At the hybrid DFT (HSE06) level, K$_2$SrCdSb$_2$ in Pmc2$_1$, #26 shows a calculated band-gap energy of 0.9 eV.
At the DFT (r2SCAN) level, inverse perovskite Ti$_3$InC shows a calculated band-gap energy of 0.0 eV.
At the r2SCAN+rVV10 level, PbS2 in P-3m1 shows a calculated band-gap energy of 0.4 eV.
According to hybrid DFT (HSE06), NaBaScSi$_2$O$_7$ in P2$_1$/m, #11 has a calculated band-gap energy of 6.4 eV.
At the hybrid DFT (HSE06) level, CuCd$_2$InSe$_4$ in I$\bar{4}$2m, #121 shows a calculated band-gap energy of 1.0 eV. In the lab, CuCd2InSe4 (alloy, F-43m) shows a band gap of 1.05 eV.
According to hybrid DFT (HSE06), Ba$_2$AlH$_7$ in C2/c, #15 has a calculated band-gap energy of 4.0 eV.
At the hybrid DFT (HSE06) level, Ag$_2$CdSiTe$_3$Se in P1, #1 shows a calculated band-gap energy of 1.5 eV.
At the hybrid DFT (HSE06) level, Cu$_3$VTe$_3$Se in R3m, #160 shows a calculated band-gap energy of 1.1 eV.
According to DFT (r2SCAN), Y$_4$In$_2$O$_9$ in P2$_1$/c, #14 has a calculated band-gap energy of 2.7 eV.
At the G0W0 with spin-orbit coupling level, CsC$_2$NS$_2$O$_4$F$_6$ in C2/c, #15 shows a calculated band-gap energy of 10.1 eV.
At the hybrid DFT (HSE06) level, CaSb$_4$Te$_7$ in P$\bar{3}$m1, #164 shows a calculated band-gap energy of 0.8 eV.
According to hybrid DFT (HSE06), LiYAsH in P4/nmm, #129 has a calculated band-gap energy of 0.0 eV.
At the hybrid DFT (HSE06) level, SbSe$_2$ in C2/m, #12 shows a calculated band-gap energy of 1.0 eV.